Within DFT-r2SCAN, rhombohedral chromic sulfide is found to have a calculated bandgap energy of 0.81 eV. In experiments on it, the band gap is 0.98 eV (powder, UV-Vis absorption). Be12 La1 Si1 (space group C2/m) was studied in DFT-r2SCAN, where its calculated bandgap energy equals 0.00 eV.